Within SevenNet-0+D3(BJ) (machine-learned potential), Sc2H3Br3 [R32] is found to have a formation energy of -1.2 eV/atom.
Within DFT-PBEsol, RuIrNiSi6 [I4mm] (at 4.5 GPa) is found to have a density of states within about 0.2 eV of the Fermi level of 0.407 states/eV per atom.
Within DFT-PBEsol, Sr2ZnN2 [I4/mmm] (-1% isotropic strain within the (001) plane) (remark: without LO-TO splitting) is found to have a highest zone-center phonon frequency of 659 cm-1.
YSc2Ga2N5 [Immm] was studied in SevenNet-0 (machine-learned potential) (remark: without LO-TO splitting), where its highest zone-center phonon frequency equals 667 cm-1.
Within DFT-PBE, Cu2MgHfO4 [P-3m1] (remark: doubtful: the gap is so narrow that the bands may be crossed or inverted) is found to have a theoretical band gap of 0.1 eV.
Within AM05, Co2Ir2NiCu3 [P1] (+1.6% isotropic strain within the (001) plane) is found to have a net magnetic moment of 0.6 μB/atom.
zinc blende aluminum monophosphide (-0.8% isotropic strain within the (110) plane) was studied in GFN1-xTB (tight binding), where its volume equals 21 Å³/atom.
pyrite-type zinc disulfide was studied in DFT-PBEsol, where its volume equals 17 Å³/atom.
Within DFT-PBEsol, dicobalt silicide [P63/mmc] is found to have a formation energy of -0.5 eV/atom. Experiment gives Co2Si (Co2Si type, orthorhombic, Pnma) a formation enthalpy of -27.6 kcal/mol.
Within rev-vdW-DF2, HfSiC2 [R3m] (+2% isotropic strain within the (0001) plane) is found to have a theoretical band gap of 1.3 eV.
ordered MoS0.25Se1.75 [Cm] (biaxially strained by +2.4% in the (100) plane, cell otherwise fixed) was studied in DFT (LDA), where its hole mass (harmonic mean over directions) equals 0.757 m_e.
NaBiSTe [Pmm2] was studied in DFT (LDA) (remark: doubtful: it includes the strain energy of another functional's geometry), where its formation energy equals -0.6 eV/atom.
alpha-mercury(II) sulfide (biaxially strained by -3% in the (0001) plane, cell otherwise fixed) was studied in PET-OMat-S+D3(BJ) (machine-learned potential), where its lowest optical phonon at the zone centre (negative if imaginary) equals 39.18 cm⁻¹.
Within DFT-PBE, ZrNbC2 [R-3m] is found to have a density of states within about 0.2 eV of the Fermi level of 0.325 states/eV per atom and a mean Fermi velocity of 6.201 10⁵ m/s.
Within DFT-PBE, antiperovskite La3AlC (biaxially strained by +3% in the (001) plane, cell otherwise fixed) is found to have a density of states within about 0.2 eV of the Fermi level of 0.770 states/eV per atom, an energy relative to the unstrained cell of 19.98 meV/atom and a mean in-plane stress, positive in tension of 3.631 GPa.
Within DFT-PBEsol, CuMnSb [I-4m2] (+0.75% isotropic strain within the (110) plane) is found to have a volume of 18 Å³/atom.
KCdSb [P4/nmm] (uniaxially strained by -1.5% along [110]) was studied in r²SCAN+SOC, where its volume equals 32 Å³/atom.
CaCu2O2 [I41/amd] ([110], [001] shear strain component = +0.75%) was studied in DFT-PBE (remark: doubtful: the cell may not be fully relaxed), where its shortest distance from Ca to its first shell of neighbours equals 2.270 Å and its longest distance from Ca to its first shell of neighbours equals 2.270 Å.
Within DFT-PBEsol, Al6PAs5 [Cm] is found to have a bulk modulus of 75 GPa.
Within DFT-r2SCAN, ordered HfGe0.5Si0.5O4 [I-4m2] is found to have a volume of 11 Å³/atom.
ordered Zr0.5Ti0.5SnS4 [C2/m] was studied in PET-OMAD-S (machine-learned potential), where its bulk modulus equals 39 GPa.
Within PBE+D3, RbNaHI [P4mm] (-1% uniaxial strain along [001]) is found to have an energy relative to the unstrained cell of 0.293 meV/atom and a uniaxial stress, positive in tension of -0.277 GPa.
Cs3HI2 [P4/mmm] was studied in GW (G0W0 from PBE), where its theoretical smallest direct gap equals 4.936 eV.
cubic barium zirconium oxide [Pm-3m] (-2% isotropic strain within the (111) plane) was studied in GW (G0W0 from PBEsol), where its theoretical smallest direct gap equals 4.808 eV. In experiments on unstrained BaZrO3 (cubic perovskite, Pm-3m), the smallest direct gap is 4.89 eV (UV-visible transmittance).